WC gives 1T-HfS2 (P-3m1) a computed band-gap energy of 0.79 eV. As measured, HfS2 (P-3m1) has a band gap of 2.0 eV (indirect). TASK gives WMoTe4 (C2/m) (-0.75% uniaxial strain along [010]) a hole effective mass m_h* harmonically averaged over directions of 0.598 m₀. r2SCAN predicts that Sr2H2ClBr (P4mm) (under uniaxial strain of +1.6% in the [100] direction) has a computed lowest direct bandgap of 4.381 eV. PBE gives Sn3In5Au3Sb (Amm2) a D(E) averaged from about 0.4 eV below to about 0.4 eV above E_F of 0.425 states/eV per atom. PBE gives delta-VN a V/N of 8.8 Å3/atom. Experimentally, it has a volume of 8.82 Å³/atom (293 K, diffraction). PET-OMat-S (machine-learned potential) predicts that Co3RuN (C2) (remark: without LO-TO splitting) has a top zone-centre optical mode of 692 cm-1. PBEsol predicts that orthorhombic LaScO3 (Pnma) (+3% uniaxial strain along [001]) has a cell length a of 5.703 Å, a cell length b of 7.972 Å, a c of 5.808 Å, a mass density of 5.832 g/cm^3, an avg. NN distance r_NN of 2.156 Å and a distance from lanthanum to the closest atom in its first coordination shell of 2.394 Å. When LaScO3 (Pnma) is measured, a = 5.794, b = 8.095, c = 5.678 Å (295 K, on the paper's own axes). When unstrained LaScO3 (perovskite, Pnma) is measured, the density is 5.786 g/cm³ (from unit-cell volume). PET-OMat-S (machine-learned potential) gives Cs2CuAsBr6 (P4/mmm) (at 3 GPa) a V/N of 29.2 Å3/atom. r2SCAN gives NbTaY2O8 (C2) (under uniaxial strain of +1.5% in the [010] direction) a cell length a of 7.011 Å, a cell length b of 11.15 Å, a c of 5.059 Å, a mass density of 6.463 g/cm^3, an avg. NN distance r_NN of 1.958 Å and a distance from tantalum to the closest atom in its first coordination shell of 1.870 Å. PBEsol gives ordered Zr0.125Ti0.875Si (Pmmm) (under uniaxial strain of +2% in the [100] direction) (remark: doubtful) a ΔE vs. the undeformed cell of 2.266 meV/atom. PBE0@PBE predicts that SiO2 (I4_1/amd) has a computed band-gap energy of 8.93 eV. Measurements on SiO2 (quartz, P3121) find a band gap of 9.0 eV (approximate). PET-MAD-S 1.6 (machine-learned potential) predicts that ordered Sn0.5Ge0.5 (I-4m2) (under uniaxial strain of +2% in the [110] direction) has a ΔE vs. the undeformed cell of 2.604 meV/atom and a σ_uniaxial (tensile > 0) of 1.788 GPa. PET-MAD-S 1.6 (machine-learned potential) predicts that VTiCN (P4/mmm) has a VRH shear modulus G of 148.7 GPa, an E_Hill of 371.7 GPa, a C11 of 448.4 GPa, a C12 of 202.6 GPa, a C13 of 106.3 GPa and a C33 of 506.9 GPa. PBEsol gives ZnBe2H6 (C222) a hole effective mass m_h* harmonically averaged over directions of 0.977 m₀. PBE gives GaInPAs (R3m) (under biaxial strain of -1% in the (0001) plane) a V/N of 24.7 Å3/atom. r2SCAN+rVV10 predicts that ZrCr2CN2 (I4mm) (under biaxial strain of -2.4% in the (001) plane) has a computed band-gap energy of 0.00 eV. MACE-MPA-0 (machine-learned potential) predicts that CoRuCu (I4mm) has a V/N of 12.3 Å3/atom. rev-vdW-DF2 gives β-CdH2O2 (under uniaxial strain of +1.5% in the [11-20] direction) a computed band-gap energy of 1.58 eV. As measured, CdH2O2 (P-3m1) has a band gap of 4.45 eV (nanostructure, 40 nm, optical absorption). PBE+D3(BJ) gives MoSTe (P3m1) (under biaxial strain of -1% in the (0001) plane) a V/N of 20.1 Å3/atom. r2SCAN predicts that In5GaSb6 (C2/m) (at 0.5 GPa) has a D(E) averaged from about 0.4 eV below to about 0.4 eV above E_F of 0.509 states/eV per atom. PBE+U gives Fe2In2Cs2O7 (P-31m) a cell length a of 5.580 Å and a c of 7.442 Å. PBEsol gives TaLi2SbO6 (R3) (under biaxial strain of +1.2% in the (11-20) plane) a cell length a of 5.179 Å, a c of 13.85 Å, a mass density of 6.449 g/cm^3, an avg. NN distance r_NN of 1.973 Å, a distance from oxygen to the closest atom in its first coordination shell of 1.956 Å and a maximum distance from O to its first-shell neighbors of 2.043 Å. PET-OMat-S (machine-learned potential) gives Al4C2Ge (R3m) a V/N of 14.5 Å3/atom. PBE+D3(BJ) predicts that Ga2Tl2Se3Te (P3m1) has an E_form of -0.28 eV/atom. PBE gives AlW4Nb2Ta (P4/mmm) a K_0 of 220 GPa. PBE gives ordered AlAs0.25P0.75 (P-43m) a V/N of 21.5 Å3/atom. PBEsol predicts that In3Ga2P3As2 (Imm2) (+1% biaxial strain in the (001) plane) has a maximum distance from In to its first-shell neighbors of 2.608 Å and an out-of-plane strain normal to (001) of -1.038 %. r2SCAN gives Ga3AlPAs3 (Cm) (+2.4% biaxial strain in the (010) plane) a V/N of 22.9 Å3/atom. revPBE gives ScInN2 (P-4m2) (remark: without LO-TO splitting) a top zone-centre optical mode of 561 cm-1. WC predicts that ordered Ga0.5Al1.5O3 (R32) (remark: doubtful: it includes the strain energy of another functional's geometry) has an E − E(R3 ordering) of 3.520 meV/atom. PET-OMAD-S (machine-learned potential) predicts that BiSn5Cu3Au3 (P3m1) has a K_0 of 83 GPa. PBE gives K2TeCl3Br3 (R3m) (remark: without LO-TO splitting) a top zone-centre optical mode of 258 cm-1.